DFT results

According to r2SCAN, orthorhombic MgTiAg4 in Cmmm (+0.75% [100] uniaxial strain) has a computed band gap of 0.00 eV. At the HSE06+D3(BJ) level, trigonal Sn2WMoS8 in P3m1 (-1.5% [1-100] uniaxial strain, lateral dimensions fixed) (remark: doubtful: the step to a band edge, which was taken from another method's bands, may not hold here) shows a computed band gap of 0.28 eV. According to HSE06, tetragonal TaW3Co8 in P-4m2 (remark: doubtful: it includes the strain energy of another functional's geometry) has an E_f of 0.06 eV atom⁻¹. Experimentally, unstrained YSe (Fm-3m) has a volume of 23.19 Å³/atom (diffraction). At the HSE06 level, rock-salt YSe in Fm-3m (-0.8% uniaxial strain along [001]) shows a volume per atom of 23.5 Å³/atom. According to r²SCAN+rVV10, Hf2S2SeTe in Pm (Pm order with 60% unlike pairs) has a volume per atom of 25.3 Å³/atom. According to PBEsol+SOC, tetragonal Mg2TiHg in P4/mmm has a D(E) averaged from about 0.2 eV below to about 0.2 eV above EF of 0.902 states/eV per atom and an average electron speed at the Fermi level of 3.125 10⁵ m/s. According to HSE06+D3(BJ), a two-dimensional crystal of Ga4TeSeS2 (uniaxially strained by +1.5% along a shortest lattice vector, transverse dimensions unchanged) (remark: doubtful) has a CBM depth below vacuum of 3.76 eV. According to HSE06@PBE, SnGeBi4Te8 in Cm (+1.5% uniaxial strain along [010]) (remark: doubtful: the k-points may have missed a band edge, or a crossing of bands) has a computed band gap of 0.30 eV. At the PBEsol+SOC level, tetragonal Al4MnPd5 in P4/mmm (remark: not the ground state) shows a computed band gap of 0.00 eV. According to r2SCAN, PbGe9 in I-4m2 (-0.5% biaxial strain in the (100) plane) has a D(E) averaged from about 0.2 eV below to about 0.2 eV above EF of 0.038 states/eV per atom, a strain energy per atom of 0.612 meV atom⁻¹ and an avg. in-plane stress (+ = tension) of -0.673 GPa. According to r2SCAN, hexagonal TaCoPd6 in P-6m2 (in the unit cell of TaNbPd6) has an average nearest-neighbor distance ⟨dNN⟩ of 2.737 angstrom and an average distance from the Co site to its 12 nearest neighbors of 2.780 angstrom. According to AM05, orthorhombic Ti2MoN3 in Immm has a D(E) averaged from about 0.2 eV below to about 0.2 eV above EF of 0.450 states/eV per atom. According to MGGAC, tetragonal MoRh6Sn in P4/mmm (+1% biaxial strain parallel to (001)) has a D(E) averaged from about 0.2 eV below to about 0.2 eV above EF of 0.598 states/eV per atom. According to HSE06, trigonal Zr3Pt2NiGe3 in P3m1 has a volume per atom of 18.5 Å³/atom. At the B3LYP level, cubic KRbNaHoF6 in F-43m shows a net spin moment of 0.40 μB/atom. At the PBEsol level, orthorhombic CsRbSrH4 in Cmcm shows a softest optical mode frequency at q = 0 (negative if unstable) of -102.1 cm^-1.